Calculated properties

Calculations on Al5P3As2 (space group Cm, monoclinic) with GAM yield a computed max. energy gap near E_F of 1.927 eV and a computed gap between the highest occupied and lowest unoccupied levels of 1.927 eV.
Calculations on SrBi2O4 (space group C2/m, monoclinic) with vdW-DF yield a computed max. energy gap near E_F of 2.735 eV and a computed gap between the highest occupied and lowest unoccupied levels of 2.735 eV.
With revPBE0, we obtain for SnGe3O8 (space group P2/m, monoclinic) a computed max. energy gap near E_F of 4.055 eV and a computed gap between the highest occupied and lowest unoccupied levels of 4.055 eV.
Calculations on Tl substituting for Si (site 1 of 2) in FeSi2 (space group Cmce) (1 in 16) with vdW-DF2 yield a computed max. energy gap near E_F of 0.258 eV and a computed gap between the highest occupied and lowest unoccupied levels of 0.000 eV. Experimentally, undoped FeSi2 (beta (orthorhombic), Cmce) has a band gap of 0.81 eV (single crystal, 70 K, optical transmission).
Calculations on barium metatitanate (space group C2221, orthorhombic) with hybrid DFT (HSE06) yield a computed max. energy gap near E_F of 3.602 eV and a computed gap between the highest occupied and lowest unoccupied levels of 3.602 eV. When BaTiO3 (P4mm) is measured, the band gap is 3.05 eV (approximate value).
Calculations on Be4FeSi (space group F-43m, cubic) with LMBJ yield a computed max. energy gap near E_F of 0.652 eV and a computed gap between the highest occupied and lowest unoccupied levels of 0.652 eV.
Calculations on RbGaSbH (space group P3m1, trigonal) with TPSS yield a computed max. energy gap near E_F of 0.778 eV and a computed gap between the highest occupied and lowest unoccupied levels of 0.778 eV.
With hybrid DFT (HSE06), we obtain for Ag substituting for Cd (site 2 of 2) in MgCdSe2 (space group Cm) (1 in 8) a computed max. energy gap near E_F of 1.800 eV, a net spin magnetic moment per cell of 0.999 μB and a maximum atom-resolved spin moment of 0.192 μB.
Calculations on La6UO12 (space group R-3) with hybrid DFT (HSE06) yield a computed max. energy gap near E_F of 3.715 eV and a computed gap between the highest occupied and lowest unoccupied levels of 3.715 eV.
Calculations on sulfur incorporated on the oxygen sublattice in SrZnC2O6 (space group R-3, rhombohedral) (2.38% S) with DFT-PBEsol (remark: doubtful: the cell isn't fully relaxed) yield a computed max. energy gap near E_F of 3.543 eV and a computed gap between the highest occupied and lowest unoccupied levels of 3.543 eV.
With hybrid DFT (HSE06), we obtain for CaY2ZrO6 (space group R3) a computed max. energy gap near E_F of 6.230 eV and a computed gap between the highest occupied and lowest unoccupied levels of 6.230 eV.
With r2SCAN0, we obtain for antimony incorporated on the selenium sublattice in Mg2SeTe (space group P4/mmm, tetragonal) (6.25% Sb) a computed max. energy gap near E_F of 1.645 eV, a computed gap between the highest occupied and lowest unoccupied levels of 1.645 eV, a net spin magnetic moment per cell of 1 μB and a maximum atom-resolved spin moment of 0.449 μB.
With evGW0@PBEsol, we obtain for selenium incorporated on the tellurium sublattice in BeZn3Te4 (space group P-43m, cubic) (1 in 16) a computed max. energy gap near E_F of 2.604 eV and a computed gap between the highest occupied and lowest unoccupied levels of 2.604 eV.
Calculations on rhombohedral Al4C3 (space group R-3m) with DD-RSH-CAM yield a computed max. energy gap near E_F of 2.313 eV and a computed gap between the highest occupied and lowest unoccupied levels of 2.313 eV. Experimentally, it has a band gap of 3.0 eV (approximate value).
Calculations on Mg2CdZnTe4 (space group Pmm2, orthorhombic) with PBE0+SOC yield a computed max. energy gap near E_F of 2.804 eV and a computed gap between the highest occupied and lowest unoccupied levels of 2.804 eV.
With DFT-PBEsol, we obtain for a neutral boron interstitial in CrBO4 (space group I-4, tetragonal) (30-atom cell) a computed max. energy gap near E_F of 0.348 eV and a computed gap between the highest occupied and lowest unoccupied levels of 0.081 eV.
With DFT (r2SCAN), we obtain for the neutral sulfur vacancy (next to 2 Al, 1 Cd and 1 Cu) in CuCdAlS3 (space group Cm, monoclinic) (36-atom cell) a computed max. energy gap near E_F of 0.695 eV and a computed gap between the highest occupied and lowest unoccupied levels of 0.695 eV.
Calculations on calcium incorporated on the magnesium sublattice in dimagnesium tricarbide (space group C2/m, monoclinic) (1 in 24) with HISS yield a computed max. energy gap near E_F of 2.536 eV and a computed gap between the highest occupied and lowest unoccupied levels of 2.536 eV.
Calculations on phosphorus incorporated on the vanadium sublattice in m-lanthanum orthovanadate (25% P) with r2SCAN+D3(BJ)-ATM yield a computed max. energy gap near E_F of 3.811 eV and a computed gap between the highest occupied and lowest unoccupied levels of 3.811 eV. Experiment gives undoped LaVO4 (monoclinic monazite, P21/c) a band gap of 3.4 eV (powder, 300 K, diffuse reflectance).
Calculations on BeCdSSe (space group P3m1, trigonal) with r2SCAN50 yield a computed max. energy gap near E_F of 4.424 eV and a computed gap between the highest occupied and lowest unoccupied levels of 4.424 eV.
Calculations on antimony incorporated on the bismuth sublattice (next to 3 Cl and 3 Se) in Bi2SSeCl2 (space group P3m1, trigonal) (1 in 8) with r2SCAN+D4 yield a computed max. energy gap near E_F of 1.627 eV and a computed gap between the highest occupied and lowest unoccupied levels of 1.627 eV.
With HSE06+D3(BJ), we obtain for a neutral Sc-on-Sb antisite (site 2 of 5) in ScSb5Se3Te6 (space group P1) (30-atom cell) a computed max. energy gap near E_F of 1.103 eV and a computed gap between the highest occupied and lowest unoccupied levels of 1.103 eV.
With DFT (LDA), we obtain for RbBeI3 (space group C2/m) a computed max. energy gap near E_F of 3.626 eV and a computed gap between the highest occupied and lowest unoccupied levels of 3.626 eV.
With DFT (r2SCAN), we obtain for germanium incorporated on the gold sublattice (site 1 of 2) in potassium chloroaurate (space group P21/c, monoclinic) (1 in 4) a computed max. energy gap near E_F of 2.147 eV and a computed gap between the highest occupied and lowest unoccupied levels of 0.763 eV.
Calculations on H3Sn2PCO3Cl2 (space group P-1, triclinic) with hybrid DFT (HSE06) yield a computed max. energy gap near E_F of 4.285 eV and a computed gap between the highest occupied and lowest unoccupied levels of 4.285 eV.
With hybrid DFT (HSE06), we obtain for Pt substituting for Bi (7-fold site) in BiNbO4 (space group P-1) (25% Pt) a computed max. energy gap near E_F of 1.982 eV, a computed gap between the highest occupied and lowest unoccupied levels of 1.526 eV, a net spin magnetic moment per cell of 1 μB and a maximum atom-resolved spin moment of 0.483 μB. When undoped BiNbO4 (P-1) is measured, the band gap is 3.36 eV (powder, diffuse reflectance).
Calculations on La2TaNbO8 (space group C2, monoclinic) with hybrid DFT (HSE06) yield a computed max. energy gap near E_F of 5.423 eV and a computed gap between the highest occupied and lowest unoccupied levels of 5.423 eV.
With hybrid DFT (HSE06), we obtain for a neutral antimony-on-phosphorus antisite (site 3 of 4) in Ga7P4Sb3 (space group Cm, monoclinic) (42-atom cell) a computed max. energy gap near E_F of 0.208 eV and a computed gap between the highest occupied and lowest unoccupied levels of 0.208 eV.
Calculations on a neutral Se vacancy (site 1 of 3) in Ge4Se3Te (space group Pm) (32-atom cell) with sX-LDA yield a computed max. energy gap near E_F of 0.467 eV and a computed gap between the highest occupied and lowest unoccupied levels of 0.467 eV.
With hybrid DFT (HSE06), we obtain for fluorine incorporated on the chlorine sublattice (site 1 of 2) in RbICl6 (space group C2/m, monoclinic) (1 in 24) (remark: doubtful: the cells may differ in a second way, such as a distortion that only some of them made, so their differences needn't come from the stated change) a computed max. energy gap near E_F of 2.489 eV and a computed gap between the highest occupied and lowest unoccupied levels of 2.489 eV.
With hybrid DFT (HSE06), we obtain for a neutral oxygen interstitial in Mg2CdZnSe4 (space group P3m1, trigonal) (32-atom cell) a computed max. energy gap near E_F of 2.373 eV and a computed gap between the highest occupied and lowest unoccupied levels of 2.373 eV.
Calculations on germanium incorporated on the silicon sublattice in MgCu2SiSe3Te (space group Cm, monoclinic) (1 in 4) with hybrid DFT (HSE06) yield a computed max. energy gap near E_F of 1.526 eV and a computed gap between the highest occupied and lowest unoccupied levels of 1.526 eV.